Computed values

Within hybrid DFT (HSE06), a Ta_{Y} center in rhombohedral yttrium oxyfluoride (remark: a further charge may be stable) is found to have a most positive stable charge state of 2 e.
Within DFT (r2SCAN), the 18 non-hydroxyl O atoms (those within 4 Å of the defect) at an O vacancy holding two H (charge +2; as one H on metal and a hydroxyl; the missing O was bonded to 2 Ga and 1 Zn; nearest metals Ga at 1.9 Å, Ga at 1.9 Å, Zn at 2.6 Å, In at 3.6 Å and Ga at 3.8 Å) in underdense amorphous InGaZnO₄ of density 5.24 g/cm³ (remark: not checked against measurements; a learned potential made the glass; without the cell's charged background, about 0.2 eV higher per unit of positive charge) is found to have an average initial-state O 1s core-level binding energy shift relative to the same atoms in the defect-free structure of 0.06 eV.
a 5-atom Co cluster on Pt(111) (lowest flat-lying form) was studied in r2SCAN+rVV10, where its smallest Co-Co separation within the cluster equals 2.41 angstrom, its min. distance to a surface platinum atom equals 2.44 angstrom, its cluster net charge from Bader analysis equals 1.94 e, its net Hirshfeld spin moment of the cluster equals 11.3 Bohr magnetons and its energy to detach the cluster from the support with its shape held frozen (positive if bound) equals 12.81 eV.
Within scalar-relativistic PBE0, an isolated neutral F–Ne atom pair (lowest state found, E(AB) − E(A) − E(B)) (remark: not checked against measurements) is found to have a pair potential V(r) at r = 0.7 Å of 73.44 eV, a pair potential V(r) at r = 0.8 Å of 44.69 eV, a pair potential V(r) at r = 0.9 Å of 29.55 eV, a pair potential V(r) at r = 1 Å of 21.42 eV, a pair potential V(r) at r = 1.1 Å of 15.02 eV and a pair potential V(r) at r = 1.2 Å of 9.424 eV.
Li diffusion via vacancies in ruthenium aluminide (Pm3̄m) (Ru-substitutional, in a pair with V_Ru, rich limits at Δμ_i = 0 or zero vacancy formation energy, whichever is reached first, without other compounds) was studied in RPBE on r2SCAN geometries (remark: the same calculation in r2SCAN missed its lab check; an upper bound; diffusion in real samples may be far faster), where its Ru-rich activation energy for diffusion via equilibrium vacancies equals 3.54 eV and its Al-rich activation energy for diffusion via equilibrium vacancies equals 2.27 eV.
Within rev-vdW-DF2, the (011) surface of Ni2Si (Pnma) (outer planes as cut: Si2/Si2/Ni2/Ni2 at depths of 0.0/0.9/1.1/1.9 Å, axes: 5.0 × 3.7 × 7.0 Å) (remark: not checked against measurements) is found to have a surface energy γ (at mid-range chemical potentials) of 2.38 J/m^2, a surface energy γ (Si-poor limit) of 2.72 J/m^2 and a surface energy γ (Si-rich limit) of 2.04 J/m^2.
Within hybrid DFT (HSE06), La on Ta's site in a stack of amorphous Al2O3 between TaN(001) electrodes with 4.8 more O per nm² (0.8 Å from the electrode's outer plane at interface 1, at a site bonded to 5 N + 1 O, 8.0×10¹³ per cm²) (remark: one site in one model; includes a wider rearrangement of the stack; a hybrid's energy for a metal is a doubtful reference; not checked against measurements) is found to have a formation energy at the electrode's Fermi level (against double hcp La and bcc Ta) of -1.66 eV.
AlH₂(Me-amd)* decomposition to AlH₂* and Me-amd* on Ir(111) (Me-amd: N,N'-dimethylacetamidinate) was studied in r2SCAN+rVV10//rev-vdW-DF2 (remark: the same calculation in rev-vdW-DF2 missed its lab check), where its E_TS relative to the gas-phase reactant equals -4.13 eV.
Within PBE0-D3(BJ), the gas-phase reaction Ti(NEtMe)4 + H2 → TiH(NEtMe)3 + HNEtMe (remark: not checked against measurements) is found to have a molar enthalpy of reaction, Δ_rH_m, at 298 K of 83.6 kJ/mol and an entropy change of the reaction at 298 K and 1 bar of 53 J/(mol K).
CH₄ adsorbed on Al-terminated γ-TiAl(110) was studied in rev-vdW-DF2, where its length of the C–H bond in the adsorbed state equals 1.10 angstrom.
When Mo2C (Pbcn) is measured, the bulk modulus is 307 GPa (by high-pressure x-ray diffraction). Mo2C (Pbcn) was studied in DFT (r2SCAN), where its B_0 equals 308 GPa.
Within rev-vdW-DF2, Pt_3 on 2D hexagonal BN (monolayer) (lowest-energy geometry found, no chemical reaction with the support) (remark: the same calculation in r2SCAN+rVV10 missed its lab check) is found to have a binding energy per atom relative to isolated adatoms (positive = bound) of 1.34 eV, a reaction energy for cluster(N) → cluster(N−1) + isolated adatom, all adsorbed of 2.62 eV and an energy per atom relative to the bulk metal of 2.76 eV.